Computed values

a Pourbaix diagram (r2SCAN, with tabulated energies of ions and oxides) predicts that thortveitite-type scandium pyrosilicate has a log10(aqueous solubility in mol/kg) at pH 13, 1 V of -4.3.